According to DFT (PBEsol), FeB4 (space group Pnnm) has a volume of 7.0 Å³ per atom. In experiments on it, the volume is 7.28 Å³/atom (diffraction). At the DFT (PBEsol) level, Cu (space group R$\bar{3}$m) shows a volume of 11.3 Å³ per atom. When Cu (Fm-3m) is measured, the volume is 11.81 Å³/atom (diffraction). According to DFT (PBEsol), Pd$_{2}$ZrLa (space group P4/mmm) has a volume of 20.8 Å³ per atom. At the MACE-MPA-0 (machine-learned potential) level, MgSr2Zn (space group P4/mmm) shows a volume of 33.3 Å³ per atom.